DFT results

Formula	Space group	System	Theory	Result	measured
Nb5Pd2	I4/mmm	-	r2SCAN+SOC	DOS near EF (about ±0.4 eV) 0.872 states/eV per atom	-
Ta4NbN5 (tantalum niobium nitride)	#8	Hf_Ta defect (site 3 of 4), 1/12 substitution	HSEsol	DOS near EF (about ±0.4 eV) 0.188 states/eV per atom	-
Ca2CuFeO3S	#129	-	DFT (PBEsol)	DOS near EF (about ±0.4 eV) 0.351 states/eV per atom; spin polarisation near the Fermi level -61.21 %; largest single-site spin moment (m_max) 2.996 μB	Ca2CuFeO3S (P-42m): ordered moment 3.78 μB (for Fe, 8 K, neutron powder diffraction)
Ti-Pd compound Ti3Pd5	#123	In_Ti defect (next to 10 Pd and 4 Ti), 1/12 substitution	DFT (PBEsol)	DOS near EF (about ±0.4 eV) 0.794 states/eV per atom	-